We ran SevenNet-0 (machine-learned potential) on AuCoAs [P-62m] (at 7.5 GPa) and found that its cell volume per atom is 15 Å3/atom. When Cd₂HgS₂Se [P3m1] (ε_biax = -0.8% in the (0001) plane) is calculated with DFT-PBE, the cell volume per atom is 27 Å3/atom. When Zr₂TiSiO₈ [I-4m2] (ε_biax = +1% in the (001) plane) is calculated with rigid-ion Morse (force field), the cell volume per atom is 12 Å3/atom. When C54 TiSi2 [Fddd] (at 8 GPa) is calculated with DFT-PBE, the cell volume per atom is 14 Å3/atom. When TiSi2 (Fddd) at ambient pressure is measured, the volume is 14.14 Å³/atom (diffraction). We ran r²SCAN+D3(BJ) on WReS₂Se₂ [P-6m2] and found that its cell volume per atom is 19 Å3/atom. When ScLiF₄ [R-3m] is calculated with DFT-PBE, the cell volume per atom is 11 Å3/atom. We ran DFT (r2SCAN) on LiFeP [P4/nmm] and found that its cell volume per atom is 13 Å3/atom. When ScInGaN₃ [P3m1] (ε_biax = -1.6% in the (10-10) plane) is calculated with DFT-PBEsol, the cell volume per atom is 11 Å3/atom.